{"compound": "C₄H₅N₃Se₅", "space_group": "P1̄", "method": "RS-DDH", "calculated band gap [eV]": 1.82}
{"compound": "hcp Cu", "system": "under biaxial strain of +4.5% in the (0001) plane, other dimensions fixed", "method": "HSE06", "calculated band gap [eV]": 0.00, "experimental value": "unstrained Cu (Fm-3m): band gap = 0 eV (a metal, no gap)"}